Computed values

With r2SCAN, we obtain for Ba3GeO5 [P-43m] a ΔEf of -2.67 eV/atom.

Calculations on CsBr [No. 194] (initial space group P63/mmc) with PET-OMAD-S (machine-learned potential) (remark: without LO-TO splitting) yield a top zone-centre optical mode of 89 cm⁻¹. Measurements on CsBr (Pm-3m) find a highest zone-centre phonon of 76.39 cm⁻¹ (measured phonon dispersion).